| Crystal | Symmetry | Method | Atomic volume [Å³/atom] | observed |
|---|---|---|---|---|
| CaCu2Al | Pna21 | DFT (PBEsol) | 17.2 | - |
| TlGeTe2 | #113 | r²SCAN+rVV10 | 34.6 | - |
| TcV2C | #166 | DFT (r2SCAN) | 11.5 | - |
| OsY6Te2 | #189 | r²SCAN+rVV10 | 26.8 | - |
| TiMgCuNaO4 | #11 | r²SCAN+U | 11.0 | - |
| Bi5O5ICl4 | #130 | r²SCAN+rVV10 | 21.6 | - |
| Ba3LaZr2Ti2N8 | Cm | DFT (r2SCAN) | 16.6 | - |
| NaNbO3 | R3c | DFT (r2SCAN) | 12.0 | volume = 11.93 Å³/atom (84 K, diffraction) |
| ordered Mg0.5Zn0.5Se | #26 | r²SCAN+rVV10 | 24.2 | - |
| HfOs2Si | #225 | DFT (r2SCAN) | 14.8 | - |
| rhombohedral LaFeO3 | R-3c | hybrid DFT (HSE06) | 12.1 | LaFeO3 (Pnma): volume = 12.10 Å³/atom (50 K, diffraction) |
| ScTbSe2 | #12 | DFT (r2SCAN) | 22.2 | - |
| SnCo2Hf2Sb | #115 | DFT (r2SCAN) | 18.5 | - |
| antiperovskite Ba3SnO | Pm-3m | r²SCAN+rVV10 | 32.1 | volume = 32.34 Å³/atom (diffraction) |
| BeZn3HgSe5 | #1 | r²SCAN+rVV10 | 22.5 | - |
| Rb4SnO4 | I41/acd | DFT (r2SCAN) | 21.4 | Rb4SnO4 (P-1): volume = 22.45 Å³/atom (293 K, diffraction) |